Calculated properties

compound  space group  system  theory  remark  result  experiment
Bi2 Fe1 O6 Ru1  R3, No. 146  +4.5% [1-100]/[0001] shear strain  DFT (PBEsol)  -  calculated band gap 0.0 eV  -
1T-SnSSe  -  +1.5% biaxial (0001) strain at constant perpendicular cell length  MS2  -  hole mass (harmonic mean over directions) 0.601 m_e  -
C4 Mo3 Ta3  P3m1, No. 156  biaxially strained by +1.6% in the (0001) plane  DFT (PBE)  -  lattice constant a 3.167 Å; lattice constant c 29.06 Å; density 11.57 g/cm³; mean distance to the nearest neighbour 2.174 Å; shortest distance from C to its first shell of neighbours 2.075 Å; longest distance from C to its first shell of neighbours 2.267 Å  -
Al1 La2 O6 Sc1  P4/mmm, No. 123  under an applied pressure of 8 GPa  AM05  -  hole mass (harmonic mean over directions) 0.737 m_e  -
Pt4GeSi3  Pmc21  +2% uniaxial strain along [010], other dimensions held  DFT (r2SCAN)  doubtful: the average over energy may be far from the value at the Fermi level itself, and can even change the other way  density of states within about 0.4 eV of the Fermi level 0.248 states/eV per atom  -
Ag5 Au1 In2  C222, No. 21  uniaxial strain ∥ [010]: +1.6%  DFT (PBEsol)  doubtful  energy relative to the unstrained cell 0.625 meV/atom  -
TaNbC2  R-3m  +3.6% biaxial strain in the (0001) plane  DFT (PBE)  -  volume 12 Å³ per atom  -
La2YAl3O9  Cmmm  -  DFT (PBE)  -  lattice constant a 5.347 Å; lattice constant b 16.03 Å; lattice constant c 3.778 Å; density 6.069 g/cm³; mean distance to the nearest neighbour 2.037 Å; shortest distance from Al to its first shell of neighbours 1.881 Å  -
Cd5 S5 Se1 Zn1  P2, No. 3  uniaxial strain ∥ [001]: -3%  DFT (PBEsol)  -  hole mass (harmonic mean over directions) 0.275 m_e; energy relative to the unstrained cell 2.474 meV/atom; uniaxial stress, positive in tension -0.986 GPa  -
Ba2 Bi1 O6 Ta1  R-3, No. 148  biaxially strained by +0.8% in the (0001) plane  DFT (PBEsol)  -  lattice constant a 6.121 Å; lattice constant c 14.47 Å; density 8.069 g/cm³; mean distance to the nearest neighbour 2.172 Å; shortest distance from Bi to its first shell of neighbours 2.348 Å; longest distance from Bi to its first shell of neighbours 2.348 Å  -
hexagonal GaP  -  uniaxial strain ∥ [1-100]: +1.5%  HSE06@PBE  -  calculated smallest direct gap 1.983 eV  GaP (P63mc): band gap 2.19 eV (nanostructure, film, 10 K, photoluminescence excitation)
Cs2 I6 Pb1 Sn1  P4/m, No. 83  under an applied pressure of 4 GPa  DFT-LDA  -  lattice constant a 7.981 Å; lattice constant c 6.011 Å; density 5.869 g/cm³; mean distance to the nearest neighbour 3.078 Å  -
ordered LiTa0.5Nb0.5O3  P4/m, No. 83  -  PET-OMAD-S (machine-learned potential)  -  shear modulus (Hill average) 97.71 GPa; Young's modulus (Hill average) 240.8 GPa; elastic constant C11 240.1 GPa; elastic constant C12 112.1 GPa; elastic constant C13 46.35 GPa; elastic constant C33 488.4 GPa  -
Cs1 I3 Mn1  P6_3/mmc, No. 194  -  TPSS  -  magnetic moment 0.0 μB per atom  -
Ba2 O6 Sn1 Zr1  P4/mmm, No. 123  -  DFT (PBE)  -  volume 15 Å³ per atom  -
Co3 Pt2 Re3  P-6m2, No. 187  -  DFT-LDA  -  density of states within about 0.2 eV of the Fermi level 1.036 states/eV per atom; spin polarisation near the Fermi level -23.04 %; largest spin moment on one atom 0.659 μB  -
Br6 Pb1 Ti1  -  two-dimensional (2D) nanosheet  DFT-LDA  -  lattice constant a 6.882 Å; mean distance to the nearest neighbour 2.542 Å; height between the outermost atoms 2.935 Å; shortest distance from Ti to its first shell of neighbours 2.489 Å; longest distance from Ti to its first shell of neighbours 2.489 Å  -
Li1 O2 Sb1  C2/c, No. 15  -  DFT (PBEsol)  -  density 4.414 g/cm³; mean distance to the nearest neighbour 1.983 Å; lattice constant a 6.996 Å; lattice constant b 8.611 Å; lattice constant c 5.279 Å; β of the conventional cell 130.5 °  -
tausonite (SrTiO3)  -  biaxially strained by -3.6% in the (110) plane  HSEsol  -  calculated smallest direct gap 3.287 eV  unstrained SrTiO3 (cubic perovskite, Pm-3m): smallest direct gap 3.77 eV (single crystal, 300 K, spectroscopic ellipsometry)
alpha-B  -  biaxially strained by -1.6% in the (10-10) plane  DFT (r2SCAN)  -  hole mass (harmonic mean over directions) 0.257 m_e  unstrained B (β-rhombohedral, R-3m): hole mass 1.8 m_e
Cd2Zn2S3Se  P3m1  -  DFT (PBEsol)  without LO-TO splitting  highest zone-center phonon 331 cm⁻¹  -
F2 I1 N1 Ti2  Pmmm, No. 47  -  r²SCAN+rVV10  -  density of states within about 0.2 eV of the Fermi level 0.347 states/eV per atom  -
K2 Nb1 O6 Sb1  Pmm2, No. 25  biaxially strained by -3% in the (100) plane  PET-OMat-S (machine-learned potential)  -  volume 13 Å³ per atom  -
ordered TiGe0.25Si1.75  C2, No. 5  -  PET-OMat-S (machine-learned potential)  -  volume 14 Å³ per atom  -
Ga3As2Sb  P2/m  -  r²SCAN+D3(BJ)  -  calculated band gap 0.0 eV  -
IrPtNi2Si4  Pm  +2.4% biaxial strain in the (100) plane  DFT-LDA  -  density of states within about 0.2 eV of the Fermi level 0.340 states/eV per atom  -
alpha-cristobalite GeO2  -  -  PET-OMat-S+D3(BJ) (machine-learned potential)  -  elastic constant C44 43.31 GPa  -
ordered Mg0.5Zn0.5F2  Cmmm, No. 65  biaxially strained by -0.75% in the (001) plane  DFT-LDA  -  energy relative to the unstrained cell 0.885 meV/atom  -
Al3B5N8  Cm  -2% uniaxial strain along [100]  DFT (PBEsol)  -  calculated smallest direct gap 2.995 eV  -
TiCo6Si6  P6/mmm  on the lattice of TiCo6Ge6  DFT (PBEsol)  -  magnetic moment 0.0 μB per atom  -
AgIn  P4/mmm  -0.5% biaxial strain in the (100) plane  PET-OMat-S (machine-learned potential)  without LO-TO splitting  highest zone-center phonon 117 cm⁻¹  -
C5 Hf1 Ta2 W2  C2/m, No. 12  -  PET-OMAD-S (machine-learned potential)  -  bulk modulus 301 GPa  -